## C3H5N3O8 (Cmc2_1, no. 36)
rVV10 results
atomic volume: 10 A^3/atom
expt.: volume 10.48 Å³/atom (293 K, diffraction)

## C14H10N4O4 (P-1, no. 2), external pressure of 1 GPa
HSE06+D3 results
atomic volume: 10 A^3/atom
expt.: C14H10N4O4 (P-1) at ambient pressure: volume 10.53 Å³/atom (298 K, diffraction)

## MgVCo4Ga2 (P4/mmm, no. 123)
DFT-r2SCAN results
atomic volume: 12 A^3/atom

## 1T-platinum(IV) sulfide, (10-10)-plane biaxial strain: +1%
rVV10 results
atomic volume: 19 A^3/atom
expt.: unstrained PtS2 (P-3m1): volume 18.26 Å³/atom (diffraction)

## Cd5S2Se2Te (P1, no. 1), Cm-type order, 58% pairs of dissimilar atoms
MACE-MPA-0 (machine-learned potential) results
atomic volume: 24 A^3/atom

## MgCd2Sn2Te5 (R-3m, no. 166)
DFT-HSE06 results
atomic volume: 29 A^3/atom

## C4H11NO2 (P2_1/c, no. 14), external pressure of 3 GPa
HSE06+D3(BJ) results
atomic volume: 7 A^3/atom
expt.: C4H11NO2 (P21/c) at ambient pressure: volume 7.95 Å³/atom (200 K, diffraction)

## CuAgCdSiSe2Te2 (Aem2)
PET-OMat-S+D3(BJ) (machine-learned potential) results
atomic volume: 26 A^3/atom